Calculated properties

[evGW0@r2SCAN] La₂ScGaO₆ (C2/m, #12): calculated E_gap = 6.00 eV
[DFT (PBEsol)] Ta8Co2AlGa (P422), -2% biaxial strain in the (001) plane: calculated E_gap = 0.00 eV
[hybrid DFT (HSE06)] KScSe2 (P3m1): calculated E_gap = 2.56 eV
[rev-vdW-DF2] AlBiS (C2/m, #12), in the unit cell of InBiS: calculated E_gap = 0.87 eV
[HISS] C₂₃H₆F₁₀O₂S₂ (P1̄, #2), P = 2 GPa: calculated E_gap = 1.82 eV
[hybrid DFT (HSE06)] Ba₃In₂As₂P₂ (Cm, #8): calculated E_gap = 0.77 eV
[vdW-DF-C09] Mg₂Hg₂ZnTe₅ (I4̄m2, #119), biaxial ε∥ = +2%, (001) plane: calculated E_gap = 0.64 eV
[HSE12] chalcopyrite CdGeAs₂ (I4̄2d, #122): calculated E_gap = 0.84 eV [lab value: band gap = 0.55 eV (chalcopyrite)]
[BEEF-vdW] RhCo₄Ga₅ (P4/mmm, #123), uniaxial strain ∥ [001]: +1%, transverse dimensions constant: calculated E_gap = 0.00 eV
[evGW0@PBEsol] BaPd₂S₄ (P2₁/m, #11), biaxial ε∥ = +0.8%, (001) plane: calculated E_gap = 1.69 eV
[DD-PBE0] C8H8Br4 (P21/c), at 2 GPa: calculated E_gap = 5.46 eV
[DD-r2SCANH] IrBiSe (P2₁3, #198), +1.6% uniaxial strain parallel to [111]: calculated E_gap = 0.94 eV
[PBEsol+D3(BJ)] C₄H₅N₃O₂ (P1, #1), P = 4 GPa: calculated E_gap = 1.82 eV
[hybrid DFT (HSE06)] Pt₃ZnSb₂ (Cmcm, #63), in the unit cell of Pt₃BiSb₂: calculated E_gap = 0.00 eV
[PBEsol+DMFT] Ca₂CuO₃ (Immm, #71), P = 20 GPa: calculated E_gap = 0.00 eV [lab value: Ca2CuO3 (Immm) at ambient pressure: band gap = 1.7 eV (electron spectroscopy)]
[B1WC] Ba₆SnO₈ (Fm3̄m, #225): calculated E_gap = 2.94 eV
[EV93] LuHOSe (P2₁/m, #11): calculated E_gap = 2.67 eV
[hybrid DFT (HSE06)] CdSnZn₂Te₄ (C2/m, #12): calculated E_gap = 0.00 eV
[hybrid DFT (HSE06)] Ga₇AlAs₂Sb₆ (R3m, #160): calculated E_gap = 0.16 eV
[DFT (r2SCAN)] MnCr2GeS6 (R3), R3 order with 25% unlike pairs: calculated E_gap = 0.00 eV
[WC] Pd₃Sn (Fm3̄m, #225): calculated E_gap = 0.00 eV
[hybrid DFT (HSE06)] La₂MnZnAs₂S₂ (P4̄m2, #115): calculated E_gap = 0.78 eV
[OFR2] CoHfF6 (R-3) (remark: doubtful: the cell isn't fully relaxed): calculated E_gap = 0.00 eV
[HSEsol+SOC] Hf₃Ge₂ (P4/mbm, #127), biaxial ε∥ = -1.2%, (001) plane: calculated E_gap = 0.00 eV [lab value: unstrained Hf3Ge2 (P4/mbm): band gap = 0 eV (metallic, no gap)]